Calculated properties

Crystal, Space group, Case, Method, V/N [A^3/atom], experimental value
rock-salt NaBr, Fm-3m, +2% uniaxial strain along [001], DFT-PBEsol, 26, unstrained NaBr (Fm-3m): volume = 26.64 Å³/atom (diffraction)